Within SCAN0, chromium sulfide chloride (CrSCl) (space group P3m1) (under an applied pressure of 2 GPa) is found to have a magnetic moment per atom of 1.0 μ_B/atom.

Within r2SCAN, GaCuBe2Te4 (space group I-42m) is found to have a bulk modulus of 57 GPa.

MoNb2Te6 (space group C2/m) was studied in MACE-MPA-0 (machine-learned potential) (remark: doubtful: it includes the strain energy of another functional's geometry), where its formation enthalpy equals -0.4 eV/atom.

Within PBEsol, Sc4AsSe4 (space group C2/m) is found to have a bulk modulus of 65 GPa.

AlFe3Ge2 (space group P6/mmm) was studied in PET-OMat-S (machine-learned potential), where its Hill-averaged shear modulus G_H equals 81.31 GPa, its Young's modulus (Voigt–Reuss–Hill average) equals 203.8 GPa, its c11 equals 286.8 GPa, its c12 equals 117.3 GPa, its c13 equals 37.59 GPa and its c33 equals 286.0 GPa.

In8AuAg3 (space group I4_122) was studied in r2SCAN, where its ρ_calc equals 8.883 g cm⁻³, its mean nearest-neighbor separation equals 2.917 angstrom, its lattice parameter a equals 9.635 angstrom and its c-axis length equals 11.59 angstrom.

Within PET-OMat-S (machine-learned potential), Ni2CoMgB (space group P4/mmm) is found to have a lowest ω_opt(Γ) (< 0 if imaginary) of 100.2 cm⁻¹.

Within PBEsol, lutetium tantalate (LuTaO4) (space group I4_1/a) is found to have a formation enthalpy of -3.3 eV/atom.

Within r2SCAN, VGaS4 (space group Pnc2) is found to have an electronic DOS in a window of about ±0.4 eV centered on the Fermi energy of 0.388 states/eV per atom.

Within MACE-MPA-0 (machine-learned potential), Pt5Co (space group P4/mmm) is found to have a bulk modulus of 256 GPa.

Within r²SCAN+rVV10, Ga4PAsSb2 (space group Amm2) (under an applied pressure of 1.5 GPa) is found to have a strong optical absorption onset E_onset at 10 μm⁻¹ of 1.851 eV, a R at 589 nm of 38.73 %, a n(589 nm) of 4.148, an imaginary refractive index (589 nm) of 0.762, a n(193 nm) of 1.132 and an imaginary refractive index (193 nm) of 2.571.

Ga3Cd3Si2SbO14 (space group P321) was studied in GW (G₀W₀@r²SCAN), where its calculated minimum vertical band gap equals 4.396 eV and its median ħω of optical transitions equals 12.22 eV.

Within r²SCAN+rVV10+SOC, CrFCl2 (space group Immm) is found to have a magnetic moment per atom of 0.7 μ_B/atom.

Within PBEsol, Zn6Te5O (space group I222) is found to have a formation enthalpy of -0.4 eV/atom.

Bi2Te3 (space group Fdd2) was studied in PBEsol, where its calculated band gap equals 0.3 eV. When Bi2Te3 (rhombohedral tetradymite, R-3m) is measured, the band gap is 0.15 eV (spectroscopy).

Within MACE-MPA-0+D3(BJ) (machine-learned potential), LaHI2 (space group R3m) is found to have a bulk modulus of 19 GPa.

Within r²SCAN+D3(BJ)+SOC, ScTaS4 (space group P2/m) is found to have an atomic volume of 21 Å^3/atom.

Mo2Ir3Ni3 (space group P-6m2) was studied in PBEsol, where its calculated band gap equals 0.0 eV.

CHN5Te3 (space group Cc) was studied in LDA, where its electronic DOS in a window of about ±0.4 eV centered on the Fermi energy equals 0.222 states/eV per atom.

1T-palladium diselenide (space group P-3m1) (shear strain of +1.2% between the [0001] and [1-100] directions) was studied in r²SCAN+SOC, where its electronic DOS in a window of about ±0.2 eV centered on the Fermi energy equals 0.376 states/eV per atom, its average Fermi velocity equals 4.931 10⁵ m/s, its total energy per atom referenced to zero strain equals 0.149 meV per atom and its shear stress equals 0.190 GPa.

AlCuPtSc (space group F-43m) was studied in r2SCAN, where its bulk modulus equals 145 GPa.

Within RS-DDH, BaSr3S4 (space group P4/mmm) is found to have a calculated band gap of 3.6 eV.

ZrTlAg3S4 (space group P-43m) ((001)-plane biaxial strain: -1%) was studied in HSE06, where its calculated minimum vertical band gap equals 3.453 eV, its directionally averaged hole effective mass (harmonic mean) equals 0.800 m_0, its total energy per atom referenced to zero strain equals 1.163 meV per atom and its mean in-plane stress σ_∥ (positive = tensile) equals -0.624 GPa.

Zr2N2Te (space group P-3m1) (+1.5% [11-20] uniaxial strain) was studied in LDA, where its electronic DOS in a window of about ±0.2 eV centered on the Fermi energy equals 0.138 states/eV per atom.